Calculated properties

1. Y2ScGaN4 (I-4m2, no. 119): PBEsol median photon energy of the optical transitions 3.894 eV
2. InGa2AlSb4 (I-4): MACE-MPA-0 (machine-learned potential) (remark: without LO-TO splitting) highest phonon wavenumber at q = 0 (without LO–TO splitting) 278 cm^-1
3. C9H8INO2S (P-1, no. 2), at a pressure of 6 GPa: rVV10 (remark: doubtful: the cell isn't fully relaxed) atomic volume 9.6 Å^3/atom [experimental value: C9H8INO2S (P-1) at ambient pressure: volume 12.69 Å³/atom (298 K, diffraction)]
4. MgSn3 (Pm-3m, no. 221): PBEsol softest optical mode frequency at q = 0 (negative if unstable) 41.80 cm^-1
5. Kr (P63/mmc), -1% uniaxial strain along [1-100]: SevenNet-0+D3(BJ) (machine-learned potential) softest optical mode frequency at q = 0 (negative if unstable) 28.30 cm^-1
6. wurtzite CdSe (P63mc), +2.25% shear strain between [0001] and [11-20]: bond-order (force field) E(ε) − E(0) 0.741 meV per atom, shear stress τ 0.411 GPa
7. Hg3AsCl3 (Pm, no. 6): revTPSS (remark: doubtful: it includes the strain energy of another functional's geometry) ΔE_f -0.38 eV per atom
8. hexagonal GaTe (P63/mmc), at 6 GPa: r2SCAN+D3(BJ) density of electronic states g(E) within roughly 0.2 eV on either side of the Fermi level 0.013 states/eV per atom
9. Hf2Co3Zn (P-3m1): SevenNet-0 (machine-learned potential) G_H 23.33 GPa, modulus of elasticity (Hill average) 66.78 GPa, elastic modulus C11 202.1 GPa, elastic modulus C12 148.6 GPa, elastic modulus C13 133.9 GPa, elastic modulus C33 221.4 GPa
10. Ba2BiTaO6 (C2/m): r2SCAN atomic volume 15.8 Å^3/atom
11. MoFeIrGe (F-43m, no. 216): PET-OMat-S (machine-learned potential) (remark: not the ground state) G_H 69.96 GPa, modulus of elasticity (Hill average) 187.2 GPa, elastic modulus C11 265.8 GPa, elastic modulus C12 155.3 GPa, elastic modulus C44 81.95 GPa, polycrystalline Poisson's ratio ν (Hill average) 0.338
12. RbYIn2I6 (R3, no. 146): HLE17 hole effective mass (harmonic mean over directions) 1.065 m_e
13. MgZn2InGaO6 (Pm, no. 6), +1% (001) biaxial strain: r2SCAN d_max from In to its first coordination shell 2.252 Å, relative change in the (001) interplanar spacing -0.840 %
14. Sc3RuCo2Ga3 (P-62m, no. 189): PBEsol density of electronic states g(E) within roughly 0.2 eV on either side of the Fermi level 0.897 states/eV per atom, spin polarization near E_F -7.82 %
15. Ba5As2OSe (P4/mmm, no. 123): LDA hole effective mass (harmonic mean over directions) 0.244 m_e
16. ordered K0.25Cs0.75I (Cmmm, no. 65): LDA ΔE_f -1.81 eV per atom
17. Mo2RhNi (Pmmn, no. 59): OFR2 (remark: doubtful: it includes the strain energy of another functional's geometry) ΔE_f -0.11 eV per atom
18. GdZn2SiGe (P4/mmm): PBEsol calculated band gap 0.00 eV
19. Hf2ZrGe2 (P4/mbm, no. 127): r2SCAN ΔE_f -0.79 eV per atom
20. K2CdGe (Cmcm, no. 63), at a pressure of 1 GPa: MACE-MPA-0 (machine-learned potential) atomic volume 32.3 Å^3/atom
21. ScInGa2S6 (Imm2, no. 44): MACE-MPA-0 (machine-learned potential) ΔE_f -0.84 eV per atom
22. 2H-aluminium nitride, under +3.38% shear between [11-20] and [1-100]: r2SCAN hole effective mass (harmonic mean over directions) 0.716 m_e, E(ε) − E(0) 5.011 meV per atom, shear stress τ 4.563 GPa
23. CsNa2NbO4 (I-42m): PET-MAD-S 1.6 (machine-learned potential) (remark: without LO-TO splitting) highest phonon wavenumber at q = 0 (without LO–TO splitting) 780 cm^-1
24. zincblende indium monophosphide: GFN1-xTB (tight binding) atomic volume 26.7 Å^3/atom [experimental value: volume 25.41 Å³/atom (diffraction)]
25. NbW2Mo4 (C2/m), -0.8% uniaxial strain along [001]: PET-MAD-S 1.6 (machine-learned potential) atomic volume 16.0 Å^3/atom
26. Mg2Pd (Fm-3m, no. 225): PBEsol elastic modulus C44 16.60 GPa, polycrystalline Poisson's ratio ν (Hill average) 0.352, polycrystalline P-wave velocity 4.593 km/s, shear sound speed (polycrystalline) 2.197 km/s, θ_D^el 269.5 K
27. MnFeCo3Ni3 (Cccm, no. 66): BEEF-vdW magnetic moment 1.56 Bohr magnetons per atom
28. IrIn2BiO8 (Cmmm, no. 65), ε_biax = +1.6% in the (001) plane, all other strains zero: r2SCAN mean nearest-neighbour (NN) spacing 2.033 Å, minimum first-shell distance around In 2.134 Å, d_max from In to its first coordination shell 2.232 Å
29. C2H9N5O7 (P-1): rVV10 ΔE_f -0.31 eV per atom
30. Nb2Co2GeSi (Pmc2_1, no. 26), at a pressure of 16 GPa: r2SCAN density of electronic states g(E) within roughly 0.4 eV on either side of the Fermi level 0.452 states/eV per atom
31. NbVNi4 (Pmmn, no. 59): PET-OMat-S (machine-learned potential) bulk elastic modulus 196 GPa
32. MnB4 (Pnnm), +3% biaxial strain in the (100) plane: r2SCAN density of electronic states g(E) within roughly 0.2 eV on either side of the Fermi level 0.109 states/eV per atom, spin polarization near E_F 2.30 %, maximum spin magnetic moment on a single atom 0.817 μB